Simulation summary

* NbTiMn₄ in F4̄3m: r²SCAN (remark: doubtful) total magnetic moment per atom 0.90 μB per atom
* CuC4N2H4Cl2 in C2/m, at 1.5 GPa: r2SCAN+D3(BJ) total magnetic moment per atom 0.08 μB per atom
* BaNi₄O₈ in R3̄m: AM05+U total magnetic moment per atom 0.15 μB per atom
* ScMnRuSi₂ in I4̄m2: r²SCAN total magnetic moment per atom 0.57 μB per atom
* Fe3PbSn2 in P6/mmm: PBEsol+SOC (remark: not the ground state) total magnetic moment per atom 0.93 μB per atom
* AgMnInS₃ in P1: N12 total magnetic moment per atom 0.00 μB per atom
* MnFeNiGa in F4̄3m, external pressure of 10 GPa: WC total magnetic moment per atom 1.00 μB per atom [experiment: MnFeNiGa (F-43m) at ambient pressure: saturation moment per atom 0.8625 μB (5 K, SQUID magnetometry)]
* Er2BiTe in R-3m: GGA-PBEsol total magnetic moment per atom 1.25 μB per atom
* Rh₂PtCoAl₄ in R3̄m: r2SCAN+SOC total magnetic moment per atom 0.20 μB per atom
* VPd₃ in Pm3̄m, +2.4% biaxial strain in (111), no Poisson relaxation: WC (remark: not the ground state) total magnetic moment per atom 0.32 μB per atom
* ZrFe₅ in F4̄3m, external pressure of 5 GPa: GGA-PBEsol total magnetic moment per atom 1.63 μB per atom
* MnFe₂Si in Fm3̄m, shear strain of +1.2% between the [110] and [001] directions: LDA total magnetic moment per atom 0.75 μB per atom [experiment: unstrained MnFe2Si (Fm-3m): saturation moment per atom 0.4625 μB (2 K, spontaneous magnetization)]
* Ba₂LaRuO₆ in R3̄, +1.5% biaxial strain in (0001), no Poisson relaxation: HSE (remark: not the ground state) total magnetic moment per atom 0.30 μB per atom
* ScReNi₄ in F4̄3m: HSE03 total magnetic moment per atom 0.71 μB per atom
* Mn2Ge in P63/mmc, +0.5% biaxial strain in the (0001) plane: r2SCAN+rVV10 total magnetic moment per atom 2.13 μB per atom
* NiPt in Pm3̄m, at the lattice parameters of NiAl: HISS total magnetic moment per atom 0.68 μB per atom [experiment: unstrained Ni0.5Pt0.5 (alloy, Fm-3m): saturation moment per atom 0.22 μB (average moment per atom)]
* Ti₄NbCo in P4/mmm, shear strain of +2.25% between the [001] and [100] directions: r²SCAN total magnetic moment per atom 0.09 μB per atom
* Fe₃Se in Cmcm: GGA-PBEsol total magnetic moment per atom 1.46 μB per atom
* RuCo8 in I4/mmm: r²SCAN total magnetic moment per atom 1.84 μB per atom
* MoIrNiZn in I4̄m2, at the lattice parameters of TaIrNiZn: LDA total magnetic moment per atom 0.00 μB per atom
* Cr₂MoMn in R3̄m: SCAN+rVV10 (remark: doubtful) total magnetic moment per atom 0.15 μB per atom
* MoMn₂O₆ in P3̄1m: GGA-PBEsol total magnetic moment per atom 0.46 μB per atom
* FeIr₃ in P4/mmm, +2.25% biaxial strain in (001), no Poisson relaxation: LDA total magnetic moment per atom 0.00 μB per atom
* Ti3Zr in Cmmm, on the lattice of Sc3Zr: HSE total magnetic moment per atom 0.88 μB per atom